Simulation summary

| Compound | Symmetry | measured | Functional | Result |
|---|---|---|---|---|
| Ca<sub>2</sub>LaAl<sub>9</sub> | #166 | - | r2SCAN | plasma frequency 3.87 eV; v<sub>F</sub>,rms 5.01 ×10⁵ m/s; ρ<sub>0λ</sub> product 18.2 ×10⁻¹⁶ Ω m²; ω<sub>p</sub>,min 3.58 eV; maximum plasma energy ħω_p 4.01 eV; product of resistivity and electron mean free path along the most favourable axis 17.2 ×10⁻¹⁶ Ω m² |
| Ba<sub>2</sub>Pd<sub>2</sub>In | #43 | - | r2SCAN | plasma frequency 2.22 eV; v<sub>F</sub>,rms 2.89 ×10⁵ m/s; ρ<sub>0λ</sub> product 32.0 ×10⁻¹⁶ Ω m²; ω<sub>p</sub>,min 1.89 eV; maximum plasma energy ħω_p 2.46 eV; product of resistivity and electron mean free path along the most favourable axis 28.0 ×10⁻¹⁶ Ω m² |
| Ca2Ir3Ga9 | C2/c | - | r2SCAN | plasma frequency 3.31 eV; v<sub>F</sub>,rms 4.56 ×10⁵ m/s; ρ<sub>0λ</sub> product 22.0 ×10⁻¹⁶ Ω m²; ω<sub>p</sub>,min 2.03 eV; maximum plasma energy ħω_p 3.93 eV; product of resistivity and electron mean free path along the most favourable axis 16.5 ×10⁻¹⁶ Ω m² |
| Y<sub>5</sub>Bi<sub>4</sub>Te | #71 | - | r2SCAN+rVV10 | plasma frequency 3.01 eV; v<sub>F</sub>,rms 6.71 ×10⁵ m/s; ρ<sub>0λ</sub> product 37.6 ×10⁻¹⁶ Ω m²; ω<sub>p</sub>,min 2.85 eV; maximum plasma energy ħω_p 3.17 eV; product of resistivity and electron mean free path along the most favourable axis 34.7 ×10⁻¹⁶ Ω m² |
| V<sub>5</sub>W<sub>2</sub>Ir | #139 | - | r2SCAN | plasma frequency 4.91 eV; v<sub>F</sub>,rms 5.62 ×10⁵ m/s; ρ<sub>0λ</sub> product 12.4 ×10⁻¹⁶ Ω m²; ω<sub>p</sub>,min 4.90 eV; maximum plasma energy ħω_p 4.94 eV; product of resistivity and electron mean free path along the most favourable axis 12.2 ×10⁻¹⁶ Ω m² |
| Cu<sub>9</sub>Al<sub>2</sub>Ge | #123 | - | r2SCAN | plasma frequency 7.45 eV; v<sub>F</sub>,rms 9.77 ×10⁵ m/s; ρ<sub>0λ</sub> product 8.97 ×10⁻¹⁶ Ω m²; ω<sub>p</sub>,min 7.14 eV; maximum plasma energy ħω_p 7.60 eV; product of resistivity and electron mean free path along the most favourable axis 8.61 ×10⁻¹⁶ Ω m² |
| La<sub>3</sub>Ag<sub>5</sub>Al<sub>6</sub> | #59 | - | r2SCAN | plasma frequency 2.67 eV; v<sub>F</sub>,rms 3.48 ×10⁵ m/s; ρ<sub>0λ</sub> product 26.5 ×10⁻¹⁶ Ω m²; ω<sub>p</sub>,min 1.75 eV; maximum plasma energy ħω_p 3.34 eV; product of resistivity and electron mean free path along the most favourable axis 17.3 ×10⁻¹⁶ Ω m² |
| Th<sub>2</sub>Mn<sub>2</sub>Si<sub>2</sub>C | #12 | - | r2SCAN | plasma frequency 1.92 eV; v<sub>F</sub>,rms 2.06 ×10⁵ m/s; ρ<sub>0λ</sub> product 29.2 ×10⁻¹⁶ Ω m²; ω<sub>p</sub>,min 1.76 eV; maximum plasma energy ħω_p 2.04 eV; product of resistivity and electron mean free path along the most favourable axis 25.9 ×10⁻¹⁶ Ω m² |
| CaHf2Zr3N6 | C2/m | - | r2SCAN | plasma frequency 4.80 eV; v<sub>F</sub>,rms 6.92 ×10⁵ m/s; ρ<sub>0λ</sub> product 15.8 ×10⁻¹⁶ Ω m²; ω<sub>p</sub>,min 4.24 eV; maximum plasma energy ħω_p 5.32 eV; product of resistivity and electron mean free path along the most favourable axis 13.3 ×10⁻¹⁶ Ω m² |
| Nb2V4W5 | P-1 | - | r2SCAN | plasma frequency 5.36 eV; v<sub>F</sub>,rms 4.39 ×10⁵ m/s; ρ<sub>0λ</sub> product 8.55 ×10⁻¹⁶ Ω m²; ω<sub>p</sub>,min 4.89 eV; maximum plasma energy ħω_p 5.79 eV; product of resistivity and electron mean free path along the most favourable axis 7.06 ×10⁻¹⁶ Ω m² |
| La<sub>3</sub>Mg<sub>3</sub>Ir<sub>2</sub>In | #189 | - | r2SCAN | plasma frequency 2.95 eV; v<sub>F</sub>,rms 3.45 ×10⁵ m/s; ρ<sub>0λ</sub> product 21.6 ×10⁻¹⁶ Ω m²; ω<sub>p</sub>,min 2.21 eV; maximum plasma energy ħω_p 4.04 eV; product of resistivity and electron mean free path along the most favourable axis 12.0 ×10⁻¹⁶ Ω m² |
| AgMnTeO<sub>6</sub> | #163 | - | r2SCAN | plasma frequency 1.79 eV; v<sub>F</sub>,rms 2.18 ×10⁵ m/s; ρ<sub>0λ</sub> product 36.5 ×10⁻¹⁶ Ω m²; ω<sub>p</sub>,min 1.44 eV; maximum plasma energy ħω_p 2.34 eV; product of resistivity and electron mean free path along the most favourable axis 22.2 ×10⁻¹⁶ Ω m² |
| ScNiAu<sub>2</sub> | #119 | - | r2SCAN | plasma frequency 4.45 eV; v<sub>F</sub>,rms 6.19 ×10⁵ m/s; ρ<sub>0λ</sub> product 16.1 ×10⁻¹⁶ Ω m²; ω<sub>p</sub>,min 4.24 eV; maximum plasma energy ħω_p 4.84 eV; product of resistivity and electron mean free path along the most favourable axis 13.2 ×10⁻¹⁶ Ω m² |
| Mg<sub>2</sub>ZrNi | #99 | - | r2SCAN | plasma frequency 4.75 eV; v<sub>F</sub>,rms 5.02 ×10⁵ m/s; ρ<sub>0λ</sub> product 11.8 ×10⁻¹⁶ Ω m²; ω<sub>p</sub>,min 4.11 eV; maximum plasma energy ħω_p 5.04 eV; product of resistivity and electron mean free path along the most favourable axis 10.9 ×10⁻¹⁶ Ω m² |
| BiMn<sub>2</sub>PtO<sub>8</sub> | #65 | - | r2SCAN+U | plasma frequency 2.02 eV; v<sub>F</sub>,rms 4.34 ×10⁵ m/s; ρ<sub>0λ</sub> product 54.6 ×10⁻¹⁶ Ω m²; ω<sub>p</sub>,min 1.52 eV; maximum plasma energy ħω_p 2.30 eV; product of resistivity and electron mean free path along the most favourable axis 39.7 ×10⁻¹⁶ Ω m² |
| Zr2AuP | R-3m | - | r2SCAN | plasma frequency 2.94 eV; v<sub>F</sub>,rms 4.06 ×10⁵ m/s; ρ<sub>0λ</sub> product 24.3 ×10⁻¹⁶ Ω m²; ω<sub>p</sub>,min 2.82 eV; maximum plasma energy ħω_p 2.99 eV; product of resistivity and electron mean free path along the most favourable axis 24.2 ×10⁻¹⁶ Ω m² |
| LaAgPb | #186 | - | r2SCAN | plasma frequency 0.96 eV; v<sub>F</sub>,rms 3.52 ×10⁵ m/s; ρ<sub>0λ</sub> product 247 ×10⁻¹⁶ Ω m²; ω<sub>p</sub>,min 0.62 eV; maximum plasma energy ħω_p 1.09 eV; product of resistivity and electron mean free path along the most favourable axis 208 ×10⁻¹⁶ Ω m² |
| Ca4MgNb3N8 | R-3m | - | r2SCAN | plasma frequency 3.17 eV; v<sub>F</sub>,rms 5.62 ×10⁵ m/s; ρ<sub>0λ</sub> product 27.5 ×10⁻¹⁶ Ω m²; ω<sub>p</sub>,min 2.94 eV; maximum plasma energy ħω_p 3.28 eV; product of resistivity and electron mean free path along the most favourable axis 26.2 ×10⁻¹⁶ Ω m² |
| YRuPdSi<sub>2</sub> | #119 | - | r2SCAN | plasma frequency 4.21 eV; v<sub>F</sub>,rms 4.82 ×10⁵ m/s; ρ<sub>0λ</sub> product 15.4 ×10⁻¹⁶ Ω m²; ω<sub>p</sub>,min 3.69 eV; maximum plasma energy ħω_p 5.08 eV; product of resistivity and electron mean free path along the most favourable axis 11.6 ×10⁻¹⁶ Ω m² |
| cubic TaC | - | plasma energy = 7.9 eV (fit to optical phase data) | r2SCAN | plasma frequency 8.48 eV; v<sub>F</sub>,rms 10.1 ×10⁵ m/s; ρ<sub>0λ</sub> product 6.96 ×10⁻¹⁶ Ω m² |
| In<sub>3</sub>Ga<sub>11</sub> | #71 | - | r2SCAN | plasma frequency 6.85 eV; v<sub>F</sub>,rms 9.49 ×10⁵ m/s; ρ<sub>0λ</sub> product 10.9 ×10⁻¹⁶ Ω m²; ω<sub>p</sub>,min 5.76 eV; maximum plasma energy ħω_p 8.00 eV; product of resistivity and electron mean free path along the most favourable axis 8.70 ×10⁻¹⁶ Ω m² |
| rutile NbO<sub>2</sub> | - | - | r2SCAN | plasma frequency 4.60 eV; v<sub>F</sub>,rms 4.43 ×10⁵ m/s; ρ<sub>0λ</sub> product 11.5 ×10⁻¹⁶ Ω m²; ω<sub>p</sub>,min 3.05 eV; maximum plasma energy ħω_p 6.69 eV; product of resistivity and electron mean free path along the most favourable axis 6.23 ×10⁻¹⁶ Ω m² |
| MgAu<sub>5</sub> | #189 | - | r2SCAN | plasma frequency 7.58 eV; v<sub>F</sub>,rms 12.0 ×10⁵ m/s; ρ<sub>0λ</sub> product 10.6 ×10⁻¹⁶ Ω m²; ω<sub>p</sub>,min 7.23 eV; maximum plasma energy ħω_p 8.24 eV; product of resistivity and electron mean free path along the most favourable axis 9.23 ×10⁻¹⁶ Ω m² |
| Au<sub>2</sub>HfAl | #225 | - | r2SCAN | plasma frequency 5.93 eV; v<sub>F</sub>,rms 9.78 ×10⁵ m/s; ρ<sub>0λ</sub> product 13.7 ×10⁻¹⁶ Ω m² |